DFT results

When triclinic CsSiTe2 (P1) is calculated with r2SCAN, the shear modulus is 2.4 GPa and the Young's modulus is 6.3 GPa.
We ran r2SCAN+rVV10 on trigonal Hf2Al2RbN5 (P-3m1) and found that its shear modulus is 92 GPa and its Young's modulus is 231 GPa.
When monoclinic Ti3La2O9 (Cm) is calculated with r2SCAN, the shear modulus is 87 GPa and the Young's modulus is 225 GPa.
We ran r2SCAN on tetragonal GaCdCuS3 (I-42d) and found that its shear modulus is 28 GPa and its Young's modulus is 75 GPa.
In the lab, Fe2O3 (R-3c) shows a shear modulus of 91 GPa (hematite, 298 K, isotropic average) and a Young's modulus of 228 GPa (298 K). When hematite (Fe2O3) is calculated with r2SCAN, the shear modulus is 87 GPa and the Young's modulus is 230 GPa.
We ran r2SCAN on orthorhombic Hf5InLa3Se3S10 (Fmm2) and found that its shear modulus is 21 GPa and its Young's modulus is 55 GPa.
When triclinic Zn2Hf2N (P-1) is calculated with r2SCAN, the shear modulus is 63 GPa and the Young's modulus is 162 GPa.
We ran r2SCAN on CaBi2Se4 (Imma) and found that its shear modulus is 26 GPa and its Young's modulus is 64 GPa.